Simulation summary

We ran r²SCAN on Ba$_4$Pd$_3$Si$_5$ (P$\bar{6}$m2, No. 187) and found that its root-mean-square Fermi velocity is 2.19 10⁵ m/s.
When Na3H(OH)2 (Cm) is calculated with r²SCAN, the bulk modulus is 32 GPa.
When SrPb$_2$As$_2$ (P$\bar{3}$m1, No. 164) is calculated with HSE06 with spin-orbit coupling, the band gap by HSE06 with spin-orbit coupling is 0.00 eV, the inversion energy by HSE06 (negative if inverted) is 0.00 eV and the topological band gap by HSE06 is 0.00 eV.
When BaAg$_2$GeSi (I4mm, No. 107) is calculated with r²SCAN, the phonon-limited resistivity at 300 K is 17.7 μΩ cm.
We ran HSE06, on the structure from r2SCAN+rVV10 on Cs$_2$HfCl$_6$ (Fm$\bar{3}$m, No. 225) and found that its electronic permittivity in HSE06 is 2.83.
We ran the Bethe-Salpeter equation (on r2SCAN's bands) on Ba$_2$AgF$_7$ (P$\bar{1}$, No. 2) and found that its binding energy of the lowest singlet exciton by the Bethe-Salpeter equation is 2.070 eV, its height of the first bright exciton above the lowest singlet is 1000 meV, its separation of the lowest singlet from the first that isn't dark is 1000 meV, its total oscillator strength of the first bright exciton is 0.22 per nm³, its best-polarised oscillator strength of the first bright exciton is 0.7 per nm³ and its height of the lowest singlet exciton above the lowest triplet is 432.2 meV.
When ZrB$_6$ (Pm$\bar{3}$m, No. 221) is calculated with r²SCAN, the volume is 9.6 Å³/atom.
We ran r²SCAN on MgZn(SeCN)$_4$ (P1, No. 1) and found that its net magnetic moment is 0.00 μB/atom.
We ran r²SCAN on Zn4P2Se (I-4m2) and found that its volume is 19.3 Å³/atom.
We ran r2SCAN+rVV10 on ZrBr$_4$ (P2/c, No. 13) and found that its volume is 32.1 Å³/atom.
When LuCoSi (Pnma) is calculated with r²SCAN, the spin polarisation of the current, negative for the minority spin is 0.0 %, the lowest plasma frequency of any direction is 1.69 eV, the highest plasma frequency of any direction is 3.39 eV, the resistivity times mean free path is 21.0 10⁻¹⁶ Ω m², the resistivity times mean free path, along the best axis is 11.5 10⁻¹⁶ Ω m² and the resistivity times mean free path, along the worst axis is 46.3 10⁻¹⁶ Ω m².
We ran HSE06 on massicot (PbO) and found that its calculated least direct gap is 3.26 eV and its calculated band gap with spin-orbit coupling is 2.85 eV. As measured, PbO (Pbcm) has a band gap of 2.8 eV (massicot (β), approximate value). As measured, PbO (P4/nmm) has a smallest direct gap of 2.84 eV (300 K, optical absorption).
We ran LDA against the same mixture on CaMgPb$_2$ (Fm$\bar{3}$m, No. 225) (compare: mixture) and found that its energy in LDA above the mixture of its competing phases is 59 meV per atom.
When PbPtSe (R3, No. 146) is calculated with r²SCAN, the volume is 22.2 Å³/atom.
When YTe7 (Pm-3m) is calculated with r²SCAN, the net magnetic moment is 0.00 μB/atom.
When ThC4 (C2/m) (compare: mixture) is calculated with LDA, the volume in LDA is 11.66 Å³ per atom and the formation energy in LDA is -0.125 eV per atom.
We ran r²SCAN on B3 AgF and found that its formation energy is -1.00 eV/atom. Experimentally, AgF (NaCl type, Fm-3m) has a formation enthalpy of -48.5 kcal/mol (298 K).
We ran r²SCAN on CaLuNi (Cmcm, No. 63) and found that its width of the hyperbolic range of photon energy is 0.00 eV, its chroma C* is 8, its lightness L* is 80, its redness a* is -4, its yellowness b* is 7 and its least plasma energy over polarisations is 2.77 eV.
We ran r²SCAN on AgTe (P2$_1$/c, No. 14) and found that its net magnetic moment is 0.00 μB/atom.
When Nb$_2$CSb (P6$_3$/mmc, No. 194) is calculated with LDA, the formation energy is -0.50 eV/atom.
When Sr3InRhO6 (R-3c) is calculated with r2SCAN+rVV10, the calculated Kane energy of the transition across the least direct gap is 0.00 eV.
When SrGaAlO$_4$ (P1, No. 1) is calculated with r²SCAN, the calculated band gap is 4.38 eV.
We ran r2SCAN's bands fitted to HSE06's (with spin-orbit coupling) on InSi$_2$SCl (P3m1, No. 156) (temperature: 300, bands: hse06, carriers: electrons, doping: 19) and found that its band gap of the bands used, in HSE06 with spin-orbit coupling is 2.21 eV.
When RbKNa (Imma, No. 74) is calculated with r2SCAN+rVV10, the volume is 67.0 Å³/atom.
We ran PBEsol on TiTc2Al2 (I4/mmm) and found that its density is 6.90 g/cm³ and its states at Fermi level is 0.96 per eV per atom.
When LiSc2Tc (P4/mmm) is calculated with PBEsol, the volume is 19.6 Å³/atom.
When Pb$_4$TeBr$_6$ (Cm, No. 8) is calculated with r2SCAN+rVV10, the formation energy is -0.93 eV/atom.
We ran PBEsol on ScCo$_2$Ge$_2$ (I4/mmm, No. 139) (wavelength: 633, thickness: 10) and found that its yellowness b* is -7, its chroma C* is 8, its share of sunlight that a flat surface absorbs is 45 %, its transmittance of daylight through a film 10 nm thick is 34 %, its width of the hyperbolic range of photon energy is 0.00 eV and its contrast of the reflectance between polarisations at 633 nm is 14 points.
When K2SnH2S3 (P1) is calculated with r²SCAN, the formation energy is -0.77 eV/atom.
We ran r2SCAN+rVV10 on K$_2$AuScI$_6$ (P4/mmm, No. 123) and found that its calculated band gap is 0.60 eV.
When antifluorite Ca$_2$Si is calculated with HSE06, the calculated band gap is 1.03 eV. Experiment gives Ca2Si (Pnma) a band gap of 0.9 eV (298 K, from conductivity slope or optical absorption edge, not stated which).
When KTbTl$_4$Pb$_2$ (I4/mmm, No. 139) is calculated with r²SCAN, the formation energy is -0.20 eV/atom.